First-principles data

Within SevenNet-l3i5 (machine-learned potential), CsPbCl2Br (P4/mmm, #123) (uniaxial strain ∥ [100]: -3%) is found to have a volume of 38.8 Å³/atom.
Nb3W3C2N4 (Cm, #8) was studied in SevenNet-0 (machine-learned potential), where its volume equals 10.8 Å³/atom.
KBr (F-43m) was studied in r2SCAN+D4, where its volume equals 49.5 Å³/atom. In experiments on KBr (Fm-3m), the volume is 35.94 Å³/atom (diffraction).
NaLaScNbO6 (C2/m) (+3% uniaxial strain along [100]) was studied in r²SCAN, where its volume equals 13.0 Å³/atom.
Within PET-OMat-S (machine-learned potential), In6Al2N7P (Cm, #8) is found to have a volume of 15.7 Å³/atom.
Ge3BrI5 (P3m1, #156) was studied in rVV10, where its volume equals 35.5 Å³/atom.
ErNi4Ag (F-43m, #216) (-1.5% (001) biaxial strain) was studied in PBEsol, where its volume equals 13.2 Å³/atom.
Within PBE+D3(BJ), TaWS4 (Cm, #8) (uniaxial strain ∥ [100]: +1.2%) is found to have a volume of 18.1 Å³/atom.